silver gallium oxide (AgGaO$_{2}$) [I$\bar{4}$2d, No. 122], uniaxial [110] strain of +2.4%, laterally clamped by DFT-HSE06 -> theoretical E$_{g}$^dir 1.796 eV, E$_{strain}$ 3.745 meV/atom, uniaxial stress σ (positive in tension) 3.494 GPa; vs lab value: unstrained AgGaO2 (Pna21): band gap 2.2 eV (powder)
NaMgAsO4 [I-4], at 5 GPa by DFT-HSE06 -> theoretical E$_{g}$^dir 6.454 eV
Pb$_{4}$CdS$_{4}$Se [R3m, No. 160] by DD-RSH-CAM+SOC -> theoretical E$_{g}$^dir 0.461 eV
SnGe2SiO8 [Cmmm] by DFT-HSE06 -> theoretical E$_{g}$^dir 3.845 eV
GeSi5 [Cmc21] by DFT-r2SCAN -> theoretical E$_{g}$^dir 0.728 eV
zirconium sulfide (ZrS$_{3}$) [P2$_{1}$/m, No. 11], uniaxial [100] strain of +2%, laterally clamped by r²SCAN+D3(BJ) -> theoretical E$_{g}$^dir 1.529 eV; vs lab value: unstrained ZrS3 (ZrSe3 type, P21/m): smallest direct gap 2.57 eV (single crystal, E perpendicular to b, optical absorption)
Be2SeTe [I-42d], +2.25% biaxial strain in the (100) plane, other dimensions held by DFT-PBEsol -> theoretical E$_{g}$^dir 2.180 eV
Al6WO12 [R-3], at 4 GPa by DFT-PBEsol -> theoretical E$_{g}$^dir 3.283 eV
BaMg2S3 [Immm] by DFT-r2SCAN -> theoretical E$_{g}$^dir 2.788 eV
zinc molybdenum oxide (ZnMoO$_{4}$) [I4$_{1}$/a, No. 88] by r²SCAN50 -> theoretical E$_{g}$^dir 6.555 eV; vs lab value: ZnMoO4 (P2/c): band gap 3.17 eV (powder, diffuse reflectance)
silver tin bromide (AgSnBr$_{3}$) [P1, No. 1], constrained to the AgSnCl$_{3}$ lattice by DFT-PBEsol -> theoretical E$_{g}$^dir 2.193 eV
indium aluminum nitride (InAl$_{2}$N$_{3}$) [I$\bar{4}$m2, No. 119], -3% uniaxial strain parallel to [110] by DFT-r2SCAN -> theoretical E$_{g}$^dir 2.155 eV
titanium zirconium selenide (TiZrSe$_{4}$) [P$\bar{3}$m1, No. 164] by HSE06+D3(BJ) (remark: doubtful: the gap is so narrow that the bands may be crossed or inverted) -> theoretical E$_{g}$^dir 0.544 eV
AlPO4 [Cmcm] by GW (G0W0@HSE06) -> theoretical E$_{g}$^dir 8.960 eV
cesium barium arsenide (CsBaAs) [P4/nmm, No. 129] by DFT (LDA) -> theoretical E$_{g}$^dir 0.857 eV
indium gallium aluminum nitride (In$_{2}$GaAlN$_{4}$) [P3m1, No. 156] by DFT-PBEsol -> theoretical E$_{g}$^dir 0.469 eV